hybrid DFT (HSE06) run on rhombohedral La3BiO2Se (R3m, No. 160) finished: theoretical E_g (direct) = 0.91 eV, theoretical E_g (with SOC) = 0.00 eV
HSE06+D3 run on monoclinic CsAsS (C2/m, No. 12) finished: theoretical E_g (direct) = 0.66 eV, crystal density = 3.98 g/cm³, decomposition energy ΔE_d (compound minus competing phases) = 187 meV per atom
hybrid DFT (HSE06) run on GaNbO4 (P2/c) finished: theoretical E_g (direct) = 4.89 eV, crystal density = 5.94 g/cm³, decomposition energy ΔE_d (compound minus competing phases) = 23 meV per atom
DFT (r2SCAN) run on rhombohedral Al2Se3 (R-3c, No. 167) finished: theoretical E_g (direct) = 2.03 eV; vs experiment: Al2Se3 (wurtzite, P63mc): band gap = 3.1 eV (298 K)
hybrid DFT (HSE06) run on orthorhombic Be2Ge5N8 (Pmn2_1, No. 31) finished: theoretical E_g (direct) = 3.95 eV, theoretical E_g (with SOC) = 3.92 eV
hybrid DFT (HSE06) run on half-Heusler ZrRuTe finished: theoretical E_g (direct) = 1.82 eV
hybrid DFT (HSE06) run on cubic Rh2Th2O7 (Fd-3m, No. 227) finished: theoretical E_g (direct) = 3.27 eV, crystal density = 9.22 g/cm³, decomposition energy ΔE_d (compound minus competing phases) = 159 meV per atom
DFT (r2SCAN) run on trigonal Zn2SiS2 (P3m1, No. 156) finished: theoretical E_g (direct) = 0.58 eV
hybrid DFT (HSE06) run on trigonal LiBa2InTe3 (P-3m1, No. 164) finished: theoretical E_g (direct) = 1.79 eV, theoretical E_g (with SOC) = 1.35 eV
hybrid DFT (HSE06) run on tetragonal Li6Zn3Ge3O4N4F4 (I-4, No. 82) finished: theoretical E_g (direct) = 4.06 eV, crystal density = 4.20 g/cm³, decomposition energy ΔE_d (compound minus competing phases) = 24 meV per atom
hybrid DFT (HSE06) run on Cd2GeSiAs4 (I-4) finished: theoretical E_g (direct) = 1.01 eV
r2SCAN+rVV10 run on monoclinic Sb4O4BrF3 (Pc, No. 7) finished: theoretical E_g (direct) = 3.18 eV
hybrid DFT (HSE06) run on tetragonal MgSnN2 (I-42d, No. 122) finished: theoretical E_g (direct) = 2.21 eV, theoretical E_g (with SOC) = 2.20 eV; vs experiment: MgSnN2 (alloy, Fm-3m): band gap = 2.3 eV
hybrid DFT (HSE06) run on GaTiTaO6 (P42nm) finished: theoretical E_g (direct) = 3.56 eV, crystal density = 6.84 g/cm³, decomposition energy ΔE_d (compound minus competing phases) = 34 meV per atom
r2SCAN+U run on tetragonal NiTa2O6 (P4_2/mnm, No. 136) finished: theoretical E_g (direct) = 3.46 eV
hybrid DFT (HSE06) run on CdAs2Cl2 (R-3m) finished: theoretical E_g (direct) = 1.85 eV
hybrid DFT (HSE06) run on monoclinic SmHgW2O8 (P2_1/c, No. 14) (remark: 4f levels left out) finished: theoretical E_g (direct) = 4.19 eV, theoretical E_g (with SOC) = 3.86 eV
hybrid DFT (HSE06) run on orthorhombic RbBa2GaSe4 (Pnma, No. 62) finished: theoretical E_g (direct) = 3.39 eV
hybrid DFT (HSE06) run on cubic SrLaAlGeO6 (F-43m, No. 216) finished: theoretical E_g (direct) = 5.33 eV, crystal density = 6.44 g/cm³, decomposition energy ΔE_d (compound minus competing phases) = 57 meV per atom
hybrid DFT (HSE06) run on orthorhombic PN2H (I2_12_12_1, No. 24) finished: theoretical E_g (direct) = 6.40 eV, crystal density = 2.51 g/cm³, decomposition energy ΔE_d (compound minus competing phases) = -38 meV per atom
r2SCAN+U run on tetragonal MnGe2O6 (P4_2/mnm, No. 136) finished: theoretical E_g (direct) = 1.51 eV, theoretical E_g (with SOC) = 1.35 eV
hybrid DFT (HSE06) run on orthorhombic Zn2AuInSn2Te8 (P222, No. 16) finished: theoretical E_g (direct) = 0.49 eV
hybrid DFT (HSE06) run on monoclinic Nd2AlTiO5N (P2_1/m, No. 11) (remark: 4f levels left out) finished: theoretical E_g (direct) = 3.17 eV
hybrid DFT (HSE06) run on orthorhombic HfGeTe4 (Cmc2_1, No. 36) finished: theoretical E_g (direct) = 0.76 eV